Ni3Sb in P63/mmc by DFT-LDA => theoretical E_gap 0.00 eV
V7Ru in I4/mmm, no. 139 by MVS => theoretical E_gap 0.00 eV
Li2Se2SbPS2 in Pm, no. 6 by WC => theoretical E_gap 0.00 eV
C4H16Cl6N2Pt in Immm, no. 71, under an applied pressure of 4 GPa by HSE06+D3 => theoretical E_gap 3.40 eV
ScNi4Zn in F-43m, +0.75% biaxial strain in the (001) plane by HISS => theoretical E_gap 0.00 eV
MnIr3Al2 in P-3m1, no. 164, parallel spin configuration by N12 => theoretical E_gap 0.00 eV
ZnN6 in C2, no. 5 by GLLB-SC => theoretical E_gap 5.72 eV
Mn4PdPt in Amm2, no. 38 by PBEsol+DMFT => theoretical E_gap 0.00 eV
Hf4VSSe9 in P3m1, on the lattice of Hf4ZrSSe9 by sX-LDA => theoretical E_gap 0.00 eV
WRu3CoSi5 in P4mm, -1.2% biaxial strain in the (001) plane by DFT (PBEsol) => theoretical E_gap 0.00 eV
Ir2Co7Ni in P3m1, no. 156 by DFT (PBEsol) => theoretical E_gap 0.00 eV
In4Al3Sb4As3 in Imm2, no. 44 by HSE12 => theoretical E_gap 1.08 eV
V2Se3Te in R3m, no. 160, in the Mo2Se3Te lattice by rVV10 => theoretical E_gap 0.00 eV
C20H14S2 in P21/c, at 4 GPa by DD-RSH-CAM => theoretical E_gap 1.97 eV
Ni3Sn-type Ti3In, biaxially strained by -1% in the (0001) plane by DFT (PBEsol) => theoretical E_gap 0.00 eV
germanium diselenide in P41212, no. 92 by PBEsol0 => theoretical E_gap 2.69 eV [experiment: GeSe2 (P21/c): band gap = 2.74 eV (at an unstated temperature)]
In4NAs3 in P3m1, +3% uniaxial strain along [0001], other dimensions held by r2SCAN meta-GGA => theoretical E_gap 0.00 eV
CoAl6 in R-3m, no spin by r2SCAN meta-GGA => theoretical E_gap 0.00 eV
TiMo5Ir2 in P-4m2 by MS1 => theoretical E_gap 0.00 eV
TiV2Ta3Ge3 in Amm2, no. 38, under +2.25% shear between [001] and [100] by DFT (PBEsol) => theoretical E_gap 0.00 eV
In2GaAlP4 in R3m, no. 160, +1.6% (0001) biaxial strain, out-of-plane dimension fixed by PBE0 => theoretical E_gap 2.23 eV [experiment: unstrained Al0.25Ga0.25In0.5P (alloy, F-43m): band gap = 2.25 eV (disordered alloy, at direct-indirect crossover composition)]
Ga2Te2ClBr in Cm, no. 8 by HSE06+D3 => theoretical E_gap 2.07 eV
Ga2TeSe in P63mc, no. 186 by HSE06@PBE => theoretical E_gap 1.07 eV [experiment: GaTe0.5Se0.5 (alloy, monoclinic, C2/m): band gap = 1.8 eV (nanostructure, photoluminescence)]
ScPt2Cu in P4/mmm, no. 123, in the ScPt2Hg lattice by WC => theoretical E_gap 0.00 eV